DFT results

According to MACE-MPA-0 (machine-learned potential), ScGeNO2 (Imma) (remark: without LO-TO splitting) has a highest phonon wavenumber at q = 0 (without LO–TO splitting) of 707 cm^-1.
At the GFN1-xTB (tight binding) level, Pb5Se4Te (C2/m) (+0.75% uniaxial strain along [001]) (remark: without LO-TO splitting) shows a highest phonon wavenumber at q = 0 (without LO–TO splitting) of 179 cm^-1.
According to PET-OMat-S+D3(BJ) (machine-learned potential), rutile SnO2 (P4_2/mnm) (-3.6% equibiaxial strain in (100), other strain components zero) (remark: without LO-TO splitting) has a highest phonon wavenumber at q = 0 (without LO–TO splitting) of 792 cm^-1. When unstrained SnO2 (rutile, P42/mnm) is measured, the highest zone-centre phonon is 779.2 cm⁻¹ (powder, Raman).
According to EAM (force field), MoTa2W3 (Amm2) (remark: without LO-TO splitting) has a highest phonon wavenumber at q = 0 (without LO–TO splitting) of 227 cm^-1.
According to SevenNet-0 (machine-learned potential), YCo4Ga (F-43m) (remark: without LO-TO splitting) has a highest phonon wavenumber at q = 0 (without LO–TO splitting) of 296 cm^-1.
According to PET-OMAD-S (machine-learned potential), LaInSe2 (Amm2) (remark: without LO-TO splitting) has a highest phonon wavenumber at q = 0 (without LO–TO splitting) of 175 cm^-1.
At the GGA-PBEsol level, Ca2PdGe (Amm2) (remark: without LO-TO splitting) shows a highest phonon wavenumber at q = 0 (without LO–TO splitting) of 229 cm^-1.
According to r²SCAN, Fr6Se2IBr (P-6m2) (+1% biaxial strain in the (0001) plane) (remark: without LO-TO splitting) has a highest phonon wavenumber at q = 0 (without LO–TO splitting) of 139 cm^-1.
At the rVV10 level, BiIn3Se6 (Pm) (lattice fixed to that of BiSb3Se6) (remark: without LO-TO splitting) shows a highest phonon wavenumber at q = 0 (without LO–TO splitting) of 186 cm^-1.
According to PBEsol+U, Ba2TiOS3 (Immm) (lattice fixed to that of Ba2HfOS3) (remark: without LO-TO splitting) has a highest phonon wavenumber at q = 0 (without LO–TO splitting) of 338 cm^-1.
At the PET-OMAD-S (machine-learned potential) level, NiCu2 (I4/mmm) (under uniaxial strain of -2.4% in the [110] direction) (remark: without LO-TO splitting) shows a highest phonon wavenumber at q = 0 (without LO–TO splitting) of 256 cm^-1.
According to HSE, Ru5Ni (P-6m2) (at 20 GPa) (remark: without LO-TO splitting) has a highest phonon wavenumber at q = 0 (without LO–TO splitting) of 304 cm^-1.